Calculated properties

Crystal; Space group; System; Functional; Remark; Result; expt.
YSI; Pmmn; -; r2SCAN+rVV10; -; "density-of-states mass of the electrons 2.46 mₑ; electron mass in the lightest direction 0.99 mₑ; electron mass in the heaviest direction 2.70 mₑ; electrons' distance to the next band at their edge 0.19 eV; density-of-states mass of the holes 1.81 mₑ; hole mass in the lightest direction 0.74 mₑ"; -
Pd2AgH2; I4/mmm; -; linear response in r2SCAN; -; electron-phonon coupling λ 1.50; -
lutetium nickel antimonide Lu₅Ni₂Sb; I4/mcm; -; r2SCAN+rVV10; -; net magnetic moment 0.00 μB per atom; -
SbSeI; Pnma; -; r2SCAN+rVV10; -; "density-of-states mass of the electrons 1.03 mₑ; electron mass in the lightest direction 0.20 mₑ; electron mass in the heaviest direction 1.02 mₑ; electrons' distance to the next band at their edge 0.11 eV; density-of-states mass of the holes 3.58 mₑ; hole mass in the lightest direction 0.92 mₑ"; -
Li₁₁O₈P; P4̄2m; -; r2SCAN meta-GGA; -; volume 8.7 Å³ per atom; -
corundum-type Rh₂O₃; -; -; HSE06 hybrid DFT; -; volume 10.4 Å³ per atom; -
titanium molybdenum hydride TiMoH₄; R3̄m; -; r2SCAN meta-GGA; -; volume 7.1 Å³ per atom; -
intermetallic MoZn₉; R3m; -; r2SCAN meta-GGA; the magnetic order is undecided; "largest atomic moment 0.47 μB; magnetisation 0.04 T; size of the spin polarisation at Fermi level 9 %; lead of parallel spins over the best other order 4.6 meV per magnetic atom"; -
PaCP; P4/nmm; -; r2SCAN meta-GGA; -; volume 15.7 Å³ per atom; -
barium bismuth nitride Ba₃BiN; R3m; -; a fit to the RPA's screening (on r2SCAN's bands); -; inverse range of the screening 1.16 Å⁻¹; -
sodium barium scandium hydride NaBaScH₆; F4̄3m; -; r2SCAN meta-GGA; -; highest vibration at Γ, without the longitudinal shift 1423 cm⁻¹; -
barium calcium rhodium hydride BaCaRh₂H₆; P4mm; -; phonons alone in r2SCAN, at 300 K; -; mean free path of electrons at 300 K in r2SCAN 61.2 nm; -
intermetallic Ta₂V₃Ga; Cm; -; r2SCAN meta-GGA; -; formation energy -0.21 eV per atom; -
lanthanum aluminum rhodium oxide La₂AlRhO₆; R3̄; temperature: 300; Boltzmann equation in r2SCAN; -; mean lattice thermal conductivity in r2SCAN at 300 K 2.84 W/(m K); -
LiDyPdBi; F-43m; -; a learned potential, quasi-harmonic to first order, on a structure that the potential relaxed and DFT didn't; -; "mean linear thermal expansion at 300 K by a learned potential 24.4 10⁻⁶/K; mean Grüneisen parameter at 300 K by a learned potential 2.61; thermal pressure coefficient at 300 K by a learned potential 5.14 MPa/K; thermal expansion along a at 300 K by a learned potential 24.4 10⁻⁶/K; thermal expansion along b at 300 K by a learned potential 24.4 10⁻⁶/K; thermal expansion along c at 300 K by a learned potential 24.4 10⁻⁶/K"; -
vacancy-ordered double perovskite Rb2TeCl6; Fm-3m; -; HSE06 hybrid DFT; -; computed band gap 3.21 eV; optical gap 2.38 eV (300 K, diffuse reflectance)
Ca₄N₂S; Fd3̄m; gap: G0W0; the Bethe-Salpeter equation (on r2SCAN's bands); -; "binding energy of the lowest singlet exciton by the Bethe-Salpeter equation 0.429 eV; separation of the lowest singlet from the first that isn't dark 0.000 meV; height of the lowest singlet exciton above the lowest triplet 74.1 meV"; -
NaCu2O3; Cmmm; -; r2SCAN meta-GGA; -; "density 4.67 g/cm³; energy above competing phases 97 meV/atom; cohesive energy 3.83 eV/atom"; -
KAuZn; P4/nmm; -; r2SCAN meta-GGA; -; net magnetic moment 0.00 μB per atom; -
β-FeP₄; -; -; r2SCAN meta-GGA; -; "electronic permittivity 16.77; lowest optical vibration 120 cm⁻¹; highest vibration at Γ, with the longitudinal shift 534 cm⁻¹; largest principal refractive index 4.15; mean Born charge of Fe -5.52 e"; -
Na₂RbBN₂; I4/mmm; -; r2SCAN meta-GGA; -; computed band gap 2.58 eV; -
cesium gold phosphide Cs₂AuP; Cmcm; -; DD-r2SCANH with spin-orbit coupling; -; excess of the least direct gap over the band gap by DD-r2SCANH 0.13 eV; -
NiTeO₄; P2₁/c; -; r2SCAN+rVV10; -; net magnetic moment 0.00 μB per atom; -
intermetallic YCdSn; I4/mmm; -; DFT (PBEsol); -; resistivity at 300 K 16.3 μΩ cm; -